compound & method & volume [Å³/atom] & observed \\
\hline
2H-AlN & WC & 10.5 & volume = 10.43 Å³/atom (diffraction) \\